First-principles data

Q: What does DFT-LDA give for HfTiV<sub>2</sub>O<sub>8</sub> (hafnium titanium vanadium oxide) (Imm2, no. 44) (-0.8% (001) biaxial strain)?
A: The average volume per atom is 10.2 Å³ per atom.

Q: What does DFT (PBEsol) give for a 2D sheet of CoI<sub>2</sub> (cobalt iodide)?
A: The net magnetic moment μ is 0.33 μ_B/atom.

Task: estimate the rVV10 result for ZrSeTe (P6<sub>3</sub>mc, no. 186).
Answer: compression modulus 34 GPa

Task: estimate the DFT-LDA result for cubic perovskite BaTiO<sub>3</sub> (uniaxially strained by -3% along [111]).
Answer: average volume per atom 12.1 Å³ per atom
As measured, unstrained BaTiO3 (Pm-3m) has a volume of 12.89 Å³/atom (diffraction).

Task: estimate the DFT (PBE) result for BaSrHfSnO<sub>6</sub> (F-43m, no. 216).
Answer: effective mass of electrons 0.35 m_e

Task: estimate the DFT-LDA result for SrTiO<sub>3</sub> (strontium titanium oxide) (Pm-3m, no. 221) (cell parameters taken from SrHfO<sub>3</sub>).
Answer: theoretical lowest direct bandgap 1.956 eV
Measurements on unstrained SrTiO3 (cubic perovskite, Pm-3m) find a smallest direct gap of 3.75 eV (Γ-Γ).

Q: What does PET-OMat-S (machine-learned potential) give for ZrHf<sub>2</sub>C<sub>2</sub>Si (P3m1, no. 156)?
A: The average volume per atom is 14.9 Å³ per atom.

Task: estimate the r2SCAN meta-GGA result for Pb<sub>4</sub>Sn<sub>3</sub>Se<sub>7</sub> (lead tin selenide) (R-3m, no. 166) (+2% (0001) biaxial strain).
Answer: average volume per atom 28.9 Å³ per atom

Q: What does DFT (PBEsol) give for SiGe (I-4m2, no. 119)?
A: The formation enthalpy is 0.23 eV atom⁻¹.

Q: What does r2SCAN meta-GGA give for In<sub>2</sub>GaAl<sub>3</sub>N<sub>6</sub> (indium gallium aluminum nitride) (P3m1, no. 156) (under 10 GPa pressure)?
A: The theoretical band gap is 1.65 eV.

Task: estimate the r2SCAN meta-GGA result for Hf<sub>3</sub>Ta<sub>2</sub>S<sub>6</sub>Se<sub>4</sub> (P3m1, no. 156).
Answer: near-Fermi-level density of states (DOS, window half-width ≈ 0.4 eV) 0.271 states/eV per atom

Task: estimate the DFT (PBEsol) result for intermetallic MnFeNi<sub>2</sub> (Pmmm, no. 47) (+0.8% (001) biaxial strain) (remark: not the ground state).
Answer: near-Fermi-level density of states (DOS, window half-width ≈ 0.2 eV) 1.274 states/eV per atom, Fermi velocity averaged over the Fermi surface 2.241 10⁵ m/s, spin polarisation in the vicinity of the Fermi level 39.66 %, maximum atom-resolved spin moment 2.297 μB, energy relative to the unstrained structure 2.159 meV per atom and direction-averaged in-plane stress σ<sub>ip</sub> (positive for tension) 3.605 GPa